Br5InSn2 (space group I4/mcm, #140) was studied in DD-r2SCANH with spin-orbit coupling, where its theoretical electronic band gap equals 3.2 eV.
Cs3TaO4 (space group Pnma) was studied in HSE06, where its theoretical electronic band gap equals 5.0 eV.
Within rev-vdW-DF2, BiSb2Te3 (space group P-3m1) is found to have a theoretical electronic band gap of 0.0 eV.
Within r2SCAN+rVV10, Al8BC5 (space group R-3m) is found to have a theoretical electronic band gap of 0.0 eV.
Nb3SBr4Cl3 (space group P3m1) was studied in HSE06, where its theoretical electronic band gap equals 1.6 eV.
Within an optimally tuned hybrid, Ca2Ni3O8 (space group C2/m, #12) is found to have a theoretical electronic band gap of 2.1 eV.
Measurements on N4WZn3 (Pmn21) find a band gap of 4.0 eV (powder, diffuse reflectance). wurtzite-derived N4WZn3 was studied in DD-r2SCANH with spin-orbit coupling, where its theoretical electronic band gap equals 4.2 eV.
Within r²SCAN, Al2Se2S (space group Imm2) is found to have a theoretical electronic band gap of 2.8 eV.
Measurements on CuGaO2 (R-3m) find a band gap of 2.55 eV (powder, optical absorption). Within HSE06, delafossite CuGaO2 is found to have a theoretical electronic band gap of 2.4 eV.
Within HSE06, ordered Mg0.5Hg0.5Te (space group P-4m2, #115) is found to have a theoretical electronic band gap of 1.4 eV.
Within evGW0, Al2CS (space group I-42d, #122) is found to have a theoretical electronic band gap of 3.1 eV.
InNaO6Si2 (space group C2/c, #15) was studied in r2SCAN+rVV10, where its theoretical electronic band gap equals 4.5 eV.